| Crystal | Space group | Case | Method | Result | experiment |
|---|---|---|---|---|---|
| CoCu | P-6m2 | -1.6% biaxial strain in the (11-20) plane | SevenNet-l3i5 (machine-learned potential) | strain energy 5.624 meV per atom; ⟨σ_∥⟩ (tension positive) -4.778 GPa | - |
| monoclinic sodium hydroxide | - | under uniaxial strain of -3% in the [100] direction | DFT-PBE | average strain perpendicular to the loading direction 0.862 % | - |
| Zn2HfSnO6 | R3 | -0.5% uniaxial strain along [11-20] | HSE06@PBE | calculated minimum direct energy gap 4.569 eV | - |
| orthorhombic Al2Ti | Cmmm | (001) biaxial strain, ε = -3.6% | DFT-PBEsol | lowest Γ-point phonon frequency excluding acoustic modes (imaginary reported as negative) 237.8 1/cm | - |
| orthorhombic Pt2CoHf2Si4 | Imm2 | - | DFT-PBEsol | DOS near E_F (about ±0.2 eV) 0.536 states/eV per atom | - |
| wurtzite AlN | P63mc | - | PET-OMAD-S (machine-learned potential) | elastic modulus C44 104.1 GPa | C44 118 GPa (hexagonal, single crystal, 298 K) |
| orthorhombic NiMnPb2O5 | Ima2 | - | PBE+U | atomic volume 14.3 Å3/atom | - |
| wurtzite InP | P63mc | - | GFN1-xTB (tight binding) | atomic volume 26.7 Å3/atom | InP (F-43m): volume 25.41 Å³/atom (diffraction) |